Q: What does HSE12s give for KBa2O6I [R-3] (remark: doubtful: the cell's symmetry or starting geometry may have kept it from a lower structure)?
A: The computed minimum direct band gap is 5.555 eV.

Q: What does LC-ωPBE give for orthorhombic C₂Cl₄N₃P [Cmcm, orthorhombic]?
A: The computed minimum direct band gap is 10.96 eV.

Q: What does HSE06 give for orthorhombic AgAu₂AsS₄ [Pmn2₁, orthorhombic]?
A: The computed minimum direct band gap is 1.894 eV.

Task: estimate the r2SCAN result for PbGe4SiN8 [I-4] (+0.8% uniaxial strain along [001]).
Answer: computed minimum direct band gap 1.611 eV

Task: estimate the HSE06+D3 result for monoclinic TiS₃ [P2₁/m, monoclinic].
Answer: computed minimum direct band gap 1.078 eV and harmonic mean of the directional hole effective masses 0.639 m0
In the lab, it shows a band gap of 0.9 eV (77 K, photocurrent spectroscopy) and a hole mass of 0.37 m_e (along a, nano-ARPES).

Q: What does HSE06 give for tetragonal La₈O₈Te₃S [P4/mmm, tetragonal]?
A: The computed minimum direct band gap is 2.977 eV.

Q: What does HSE06 give for rhombohedral Ag₄Co₃IrTe₈ [R-3m, rhombohedral] (remark: doubtful)?
A: The computed minimum direct band gap is 0.900 eV.

Q: What does HSE06 give for tetragonal LiAgAl₂Se₄ [I-4, tetragonal]?
A: The computed minimum direct band gap is 3.179 eV, the modulus of rigidity (Hill average) is 19.81 GPa, the VRH-averaged elastic modulus E is 52.10 GPa, the elastic stiffness c11 is 65.74 GPa, the elastic stiffness c12 is 34.83 GPa and the elastic stiffness c13 is 40.00 GPa.

Q: What does MS2 give for orthorhombic BaNb₂O₆ [Pmma, orthorhombic] (-1.6% (010) biaxial strain)?
A: The computed minimum direct band gap is 2.575 eV.
As measured, unstrained BaNb2O6 (C2221) has a band gap of 3.84 eV (powder, diffuse reflectance).

Task: estimate the DD-r2SCANH result for hexagonal SnAs₂O₇ [P6₃/m, hexagonal].
Answer: computed minimum direct band gap 6.560 eV

Task: estimate the PBEsol0 result for monoclinic Li₂HgSnSSe₃ [Cm, monoclinic].
Answer: computed minimum direct band gap 2.405 eV

Q: What does HSE06 give for In4AlPAs4 [Cm] (-1% biaxial strain in the (001) plane)?
A: The computed minimum direct band gap is 0.990 eV.

Task: estimate the DD-RSH-CAM+SOC result for rhombohedral Sr₃Bi₂S₄Te₂ [R-3m, rhombohedral].
Answer: computed minimum direct band gap 0.815 eV

Q: What does HSE06 give for tetragonal FeSbO₄ [I4₁md, tetragonal]?
A: The computed minimum direct band gap is 3.133 eV and the maximum site-projected spin moment is 4.171 μ_B.

Q: What does evGW@r2SCAN give for SiO2 [P6222] (+2.4% uniaxial strain along [0001])?
A: The computed minimum direct band gap is 9.839 eV.
In the lab, unstrained SiO2 (P42/mnm) shows an optical gap of 8.75 eV (single crystal, 290 K, optical absorption threshold).

Task: estimate the PBE0 result for trigonal Hg₂BeSeTe₂ [P3m1, trigonal].
Answer: computed minimum direct band gap 1.060 eV

Task: estimate the DD-RSH-CAM result for triclinic C₁₆H₄F₆P₂S₂ [P-1, triclinic].
Answer: computed minimum direct band gap 3.490 eV

Q: What does r2SCAN50 give for monoclinic BaAuBiSe₃ [P2₁/m, monoclinic]?
A: The computed minimum direct band gap is 3.603 eV.

Task: estimate the PBEsol result for CdZrO3 [R-3] (at 6 GPa).
Answer: computed minimum direct band gap 3.554 eV

Q: What does r2SCANh give for rhombohedral K₂CdSnI₆ [R3, rhombohedral] (-2% (0001) biaxial strain)?
A: The computed minimum direct band gap is 2.454 eV.

Q: What does HSE12s give for arsenopyrite-type IrN₂ (uniaxial strain ε = -0.5% along [010])?
A: The computed minimum direct band gap is 1.734 eV.

Q: What does HSE06 give for cubic Ba₂SnTiO₆ [Fm-3m, cubic] (uniaxial strain ε = -4.5% along [110])?
A: The computed minimum direct band gap is 4.672 eV, the total energy per atom referenced to zero strain is 25.52 meV/atom and the σ (uniaxial, tension positive) is -13.67 GPa.

Task: estimate the PBE0 result for trigonal Cd₅BeSSe₅ [P3m1, trigonal].
Answer: computed minimum direct band gap 2.326 eV and median photon energy of the optical transitions 6.946 eV

Q: What does r2SCAN+D3(BJ)-ATM give for C4H2N4S4 [C2/c] (at 6 GPa)?
A: The computed minimum direct band gap is 3.128 eV.